{"formula": "alpha-thorium tetrachloride", "measured": "ThCl4 (I41/amd): volume = 26.88 Å³/atom (diffraction)", "xc": "r2SCAN", "volume per atom [Å³ per atom]": 27.3}
{"formula": "Cu2InGaSe4", "sg": "I-4", "xc": "r2SCAN", "volume per atom [Å³ per atom]": 25.2}
{"formula": "La4PoTe3", "sg": "Pm-3m", "xc": "rev-vdW-DF2", "volume per atom [Å³ per atom]": 34.8}
{"formula": "monoclinic Al5AsP3Sb", "sg": "Cm, no. 8", "xc": "PBEsol", "volume per atom [Å³ per atom]": 22.5}
{"formula": "M'-type gadolinium tantalate", "measured": "volume = 12.61 Å³/atom (diffraction)", "xc": "PBEsol", "volume per atom [Å³ per atom]": 12.5}
{"formula": "orthorhombic Hg2ZnMg3Sr3Ba3N3", "sg": "Pmmm, no. 47", "xc": "r2SCAN", "volume per atom [Å³ per atom]": 26.2}
{"formula": "orthorhombic GaAlMn2Ge2", "sg": "Imma, no. 74", "xc": "r2SCAN", "volume per atom [Å³ per atom]": 15.0}
{"formula": "rhombohedral TlDySe2", "sg": "R-3m, no. 166", "xc": "r2SCAN", "volume per atom [Å³ per atom]": 29.1}
{"formula": "monoclinic Zn2CdMgSe4", "sg": "Cm, no. 8", "xc": "HSE06", "volume per atom [Å³ per atom]": 25.3}
{"formula": "tetragonal Ni2V3", "sg": "I4/mmm, no. 139", "xc": "r2SCAN", "volume per atom [Å³ per atom]": 12.0}
{"formula": "monoclinic Bi2SSeTe", "sg": "Pm, no. 6", "xc": "HSE06+D3", "volume per atom [Å³ per atom]": 30.1}
{"formula": "D024 Pt3Ti", "measured": "Pt3Ti (P-3m1): volume = 14.61 Å³/atom (diffraction)", "xc": "PET-OMat-S (machine-learned potential)", "volume per atom [Å³ per atom]": 15.4}